DFT results

GeSnO₄ (P2₁/c) was studied in GGA-PBEsol (remark: without LO-TO splitting), where its ω_max(Γ) equals 769 cm-1. NbIrZn (P-6m2) was studied in HSE (remark: without LO-TO splitting), where its ω_max(Γ) equals 258 cm-1. LaBr₂I (R-3m) was studied in HSE06+D3(BJ) (remark: without LO-TO splitting), where its ω_max(Γ) equals 184 cm-1. Within rVV10, F (Cmce) (1 GPa) (remark: without LO-TO splitting) is found to have an ω_max(Γ) of 867 cm-1. In experiments on MoP (P-6m2), the highest zone-centre phonon is 409 cm⁻¹ (single crystal, Raman at room temperature). WC-type MoP was studied in r²SCAN (remark: without LO-TO splitting), where its ω_max(Γ) equals 410 cm-1. Within HSE, B2 CoFe (Pm-3m) (remark: without LO-TO splitting) is found to have an ω_max(Γ) of 275 cm-1. InGa₅Sb₆ (P3m1) was studied in r²SCAN (remark: without LO-TO splitting), where its ω_max(Γ) equals 221 cm-1. BaCaLa₂Au (P4/mmm) was studied in PET-OMAD-S (machine-learned potential) (remark: without LO-TO splitting), where its ω_max(Γ) equals 187 cm-1.